{"compound": "ordered HgSe0.75S0.25", "space_group": "P-43m, No. 215", "method": "PET-OMAD-S (machine-learned potential)", "formation energy referenced to the F-43m phases of HgS and HgSe [meV atom⁻¹]": 3.173}
{"compound": "β′-CuZn", "method": "GGA-PBEsol", "electronic DOS in a window of about ±0.2 eV centered on the Fermi energy [states/eV per atom]": 0.244, "mean Fermi velocity ⟨vF⟩ [10⁵ m/s]": 13.49, "modulus of rigidity (Hill average) [GPa]": 38.08, "polycrystalline Young's modulus (Hill) [GPa]": 104.8, "second-order elastic constant C11 [GPa]": 148.1, "second-order elastic constant C12 [GPa]": 136.2, "lab value": "shear modulus 36.9 GPa (298 K, Hill average of single-crystal elastic constants, ultrasonic), C11 127.9 GPa (beta-brass, single crystal, 298 K, ultrasonic pulsing), C12 109.7 GPa (298 K, adiabatic); CuZn (bcc): Young's modulus 98.067 GPa (polycrystal)"}
{"compound": "VW", "space_group": "Pm-3m, No. 221", "method": "AM05", "remark": "doubtful: it includes the strain energy of another functional's geometry", "enthalpy of mixing ΔH_mix with respect to pure Im-3m vanadium and Im-3m tungsten [meV atom⁻¹]": -78.27}
{"compound": "ordered Sc0.5Al0.5N", "space_group": "R3m, No. 160", "system": "uniaxial [1-100] strain of -1.6%", "method": "LAK", "remark": "doubtful: the k-points may have missed a band edge, or a crossing of bands", "electron effective mass [m_e]": 1.61}
{"compound": "Ta3Nb", "space_group": "Fm-3m", "method": "GGA-PBE", "aggregate compressional wave velocity VP [km s⁻¹]": 4.316, "transverse elastic wave velocity in the polycrystal [km s⁻¹]": 2.034, "θD from elastic constants [K]": 258.9, "lab value": "Nb0.25Ta0.75 (alloy, Im-3m): Debye temperature 260 K"}
{"compound": "SnBr4", "space_group": "I4/mmm, No. 139", "method": "PBE+D3(BJ)", "volumetric mass density [g cm⁻³]": 4.583, "average nearest-neighbour interatomic distance [Å]": 2.602, "unit-cell parameter a [Å]": 5.552, "unit cell dimension c [Å]": 10.31, "mean radius of the first coordination shell around the bromine site [Å]": 2.679, "lab value": "SnBr4 (P21/c): density 3.7 g/cm³ (298 K)"}
{"compound": "PtS", "space_group": "P42/mmc", "method": "GGA-PBE", "atomic volume [Å^3/atom]": 19, "lab value": "volume 18.36 Å³/atom (diffraction)"}
{"compound": "ZnAlInSe4", "space_group": "I-4, No. 82", "method": "LDA", "ΔEf [eV/atom]": -0.7}
{"compound": "InGa2N3", "space_group": "I-4m2, No. 119", "method": "SevenNet-l3i5 (machine-learned potential)", "atomic volume [Å^3/atom]": 13}
{"compound": "CrB-type CaSi", "space_group": "Cmcm, No. 63", "system": "under 8 GPa", "method": "r²SCAN", "remark": "doubtful", "mean Fermi velocity ⟨vF⟩ [10⁵ m/s]": 3.589}
{"compound": "TaVC2", "space_group": "P-6m2, No. 187", "method": "r²SCAN", "ΔEf [eV/atom]": -0.5}
{"compound": "B1 CdTe", "method": "GGA-PBEsol", "electronic DOS in a window of about ±0.2 eV centered on the Fermi energy [states/eV per atom]": 0.435, "mean Fermi velocity ⟨vF⟩ [10⁵ m/s]": 5.902, "energy relative to zinc blende [meV atom⁻¹]": 122.4}
{"compound": "Ta3HfC4", "space_group": "P4/mmm, No. 123", "method": "PET-OMat-S (machine-learned potential)", "ΔEf [eV/atom]": -0.7}
{"compound": "B2 RuAl", "space_group": "Pm-3m, No. 221", "method": "r²SCAN", "ΔEf [eV/atom]": -0.7, "lab value": "formation enthalpy -109 kJ/mol (calorimetry)"}
{"compound": "InAl2PAs2", "space_group": "P3m1, No. 156", "system": "at the lattice parameters of GaAl2PAs2", "method": "SCAN", "electron effective mass [m_e]": 0.33}
{"compound": "TaO", "space_group": "Pm-3m, No. 221", "method": "GGA-PBEsol", "volumetric mass density [g cm⁻³]": 13.30, "average nearest-neighbour interatomic distance [Å]": 2.097, "unit-cell parameter a [Å]": 4.194, "average distance from the Ta site to its 4 nearest neighbors [Å]": 2.097}